Computed values

According to PBEsol, a Pd dopant on a Cu site in CuAl2 (space group No. 164) (1 of 9 replaced) has a substitution energy of -1.40 eV.
At the PBEsol level, a sheet of Bi2AsSbSe3Te3 shows an average nearest-neighbor distance ⟨d_NN⟩ of 2.805 Å, a thickness d from the bottommost to the topmost atom of 7.319 Å, an a of 4.102 Å, a lattice parameter b of 7.163 Å, a mean separation ⟨d⟩ between bismuth and its 6 closest neighbors of 3.060 Å and a mean separation ⟨d⟩ between arsenic and its 6 closest neighbors of 2.832 Å.
According to PBEsol, GeSb (space group No. 194) has a DOS within ~0.4 eV of E_F of 0.484 states/eV per atom.
According to PBE+D3(BJ), a neutral Ti self-interstitial in TiHfS2Se2 (space group No. 164) (24-atom supercell) has a largest displacement of a host atom of 0.101 Å.
In the lab, bulk Al2O3 (α, R-3c) shows a band gap of 8.8 eV (direct). According to HSE06, θ-Al2O3(100) (space group No. 12) (11.6 Å thin film) has a calculated direct gap E_g,dir of 6.112 eV.
According to PET-OMAD-S (machine-learned potential), ordered Hf0.5Ti0.5N(11-20) (space group No. 187) (9.2 Å thin film) has a specific surface energy of 2.62 J m-2.
At the r2SCAN+D3(BJ) level, ordered WS0.5Se1.5 (space group No. 12) shows an a of 26.49 Å, a lattice parameter b of 3.266 Å, a unit cell dimension c of 5.654 Å, a crystallographic density D_x of 8.836 g/cm³, an average nearest-neighbor distance ⟨d_NN⟩ of 2.467 Å and a β angle of the conventional unit cell of 101.9 deg.
According to PBE, Ni6SiSe2(100) (space group No. 107) (7.1 Å thin film) has a work function φ of 4.55 eV.
According to PBE, a neutral Cu antisite on the Al site in Al2CoCu (space group No. 123) (vs. pure elements, 32 atoms/cell) (remark: doubtful: it includes the strain energy of another functional's geometry) has a formation energy E_f of 0.72 eV.
At the PBE level, Cu4ScY3 (space group No. 229) shows a compression modulus of 74 GPa.
At the SevenNet-l3i5 (machine-learned potential) level, FeRhSi (space group P-62m) shows an elastic stiffness c44 of 64.79 GPa, a maximum zone-centre phonon frequency ω_max of the modelled cell of 406.6 cm⁻¹, a polycrystalline Poisson's ratio ν (Hill average) of 0.372, a polycrystalline longitudinal sound velocity of 5.427 km s⁻¹, a v_t (polycrystal) of 2.452 km s⁻¹ and a Θ_D (elastic) of 345.1 K.
At the PBEsol level, CuPbSrO3 (space group No. 44) shows a formation enthalpy of -1.54 eV per atom.
According to PBEsol, Al4PSb2As (space group No. 25) has a reciprocal of the direction-averaged inverse hole effective mass of 0.212 m0, a G_Hill of 34.29 GPa, a Young's modulus (Voigt–Reuss–Hill average) of 87.37 GPa, a maximum zone-centre phonon frequency ω_max of the modelled cell of 385.6 cm⁻¹, a mixing energy relative to Al4PAs3 and Al4PSb3 in the Pmm2 structure of 25.89 meV per atom and a polycrystalline Poisson's ratio ν (Hill average) of 0.274.
Measurements on SiC (F-43m) find a band gap of 2.3 eV. According to GW (G₀W₀@PBEsol), 3C-SiC has a calculated bandgap energy of 2.22 eV.
According to PBE, a Ge dopant on an Al site in AlCsO2 (space group No. 141) (biaxial ε_∥ = -1% on (001), doping level 1/8) (remark: doubtful: it includes the strain energy of another functional's geometry) has a substitution energy of 5.93 eV.
According to r2SCAN+rVV10, Ga substituting for Mn in MnS (space group I-4m2) (1 in 16) (remark: doubtful: it includes the strain energy of another functional's geometry) has a substitution energy of 1.79 eV.
At the HSE06@PBE level, SnZrS4(110) (space group No. 74) (7.6 Å thin film) shows a calculated bandgap energy of 1.90 eV.
At the PBE+D3(BJ) level, a neutral Mo-site vacancy (next to 3 S and 3 Te) in MoWS2Te2 (space group No. 156) (36-atom supercell) shows an average outward movement of the atoms coordinating the defect site of -0.037 Å and a largest displacement of a host atom of 0.202 Å.
According to PBE, the (010) surface of Mg3ZnIn2 (space group P-62m) (19.9 Å film) has an average nearest-neighbor distance ⟨d_NN⟩ of 3.002 Å, a film thickness measured between the outermost atomic centers of 18.22 Å and a shortest interatomic distance of 2.914 Å.
At the PBEsol level, AlSc2YN4 (space group No. 139) shows a volume of 11.4 Å3/atom.
At the PBE+D3(BJ) level, AlB2P2As(11-20) (space group No. 156) (7.0 Å thin film) shows a calculated direct gap E_g,dir of 0.801 eV.
At the r2SCAN level, WSiC2 (space group No. 156) shows a DOS within ~0.4 eV of E_F of 0.357 states/eV per atom.
At the PBE level, ordered Si0.5Ge2.5N4 (space group No. 82) shows a total (electronic + ionic) dielectric constant of 11.6.
According to PBEsol, the (010) surface of TiSi (space group Cmmm) (12.4 Å film) has a specific surface energy of 1.36 J m-2.
According to EAM (force field), ZrTa5Au2 (space group P-4m2) has a G_Hill of 49.13 GPa, a Young's modulus (Voigt–Reuss–Hill average) of 134.4 GPa, a maximum zone-centre phonon frequency ω_max of the modelled cell of 252.6 cm⁻¹ and a mixing energy relative to Zr3Au and Ta3Au in the Pm-3n structure of -38.16 meV per atom.
According to vdW-DF-cx, a sheet of SnGeBi4Te8 (space group No. 12) (N = 2 layers) has a CBM depth below vacuum of 4.42 eV.
According to PET-OMAD-S (machine-learned potential), MnP-type PdGe(010) (7.1 Å thin film) has a specific surface energy of 1.28 J m-2.
At the PBE level, Al4Cu(010) (space group No. 71) (7.7 Å thin film) (remark: doubtful: it includes the strain energy of another functional's geometry) shows a specific surface energy of 0.99 J m-2.
Measurements on Ti (P63/mmc) find a mean surface energy of 1.7 J/m². According to PBEsol, the (11-20) surface of Ti (space group P6/mmm) (9.0 Å film) has a specific surface energy of 2.23 J m-2.
At the r2SCAN level, the (110) surface of La2Co3 (space group Cmce) (6.4 Å film) (remark: doubtful: it includes the strain energy of another functional's geometry) shows a specific surface energy of 1.15 J m-2.
According to PBE, a neutral Hf vacancy in HfSnS4 (space group P-3m1) (24-atom cell) has a calculated largest energy gap near the Fermi level of 0.578 eV and a calculated electronic gap between occupied and empty levels of 0.000 eV.
At the PBE+D3(BJ) level, a Br dopant on a Te site in ordered GaTe0.25Se0.75 (space group No. 156) (1 of 4 replaced) shows an a of 3.844 Å, a unit cell dimension c of 16.06 Å, an average distance from the dopant site to its 3 nearest neighbors of 2.666 Å and a volume change per atom of -0.750 %.